Experiment gives Sn2Ta2O7 (Fd-3m) a volume of 13.04 Å³/atom (diffraction). r2SCAN+rVV10 predicts that pyrochlore Sn2Ta2O7 has a volume of 13.5 Å³/atom. r2SCAN gives YSeS (P21/c, #14) a volume of 21.7 Å³/atom. r2SCAN predicts that Nb2N (P-3m1, #164) has a volume of 13.7 Å³/atom. r2SCAN predicts that NbW (Pm-3m, #221) has a volume of 16.8 Å³/atom. r2SCAN predicts that ScZr2SnN2 (P63/mmc) has a volume of 15.2 Å³/atom. r2SCAN predicts that MgTa2N4 (Cmcm, #63) has a volume of 11.1 Å³/atom. r2SCAN predicts that Na2LaNiAl21O35 (P-1, #2) has a volume of 10.2 Å³/atom. rev-vdW-DF2 predicts that Hf2Ta2PdSe (P4/nmm, #129) has a volume of 19.0 Å³/atom. r2SCAN+rVV10 gives AcSiSe3 (P21/c, #14) a volume of 27.5 Å³/atom. r2SCAN gives Ta2Ge2C (P-3m1, #164) a volume of 15.9 Å³/atom. r2SCAN+rVV10 predicts that Ni2GaSn (Pmn21, #31) has a volume of 14.1 Å³/atom. HSE06 gives K2Ti2O5 (C2/m, #12) a volume of 15.7 Å³/atom. r2SCAN+rVV10 gives CuAlTe2 (Pna21, #33) a volume of 27.0 Å³/atom. HSE06 predicts that Nb7V8AsO32 (P1, #1) has a volume of 10.5 Å³/atom. r2SCAN+rVV10 gives NaAgSiS3 (C2221) a volume of 21.8 Å³/atom. r2SCAN gives Pb2Zr11N10 (R-3m, #166) a volume of 14.1 Å³/atom. HSE06 gives Hf2Ti9SbO24 (P2, #3) a volume of 10.7 Å³/atom. r2SCAN gives PdIn (P213) a volume of 17.9 Å³/atom. r2SCAN+rVV10 gives InClF2 (Imma, #74) a volume of 16.8 Å³/atom. PBEsol predicts that LiCa3YMg3S8 (R-3m, #166) has a volume of 19.8 Å³/atom. r2SCAN gives NiGa32As32 (R3m, #160) a volume of 22.5 Å³/atom. PBEsol predicts that Nb6AlBi (P4/mmm, #123) has a volume of 19.1 Å³/atom. r2SCAN gives LiBe2BO4 (Pmn21, #31) a volume of 7.0 Å³/atom. r2SCAN gives Pa3Si (I4/mmm, #139) a volume of 21.7 Å³/atom.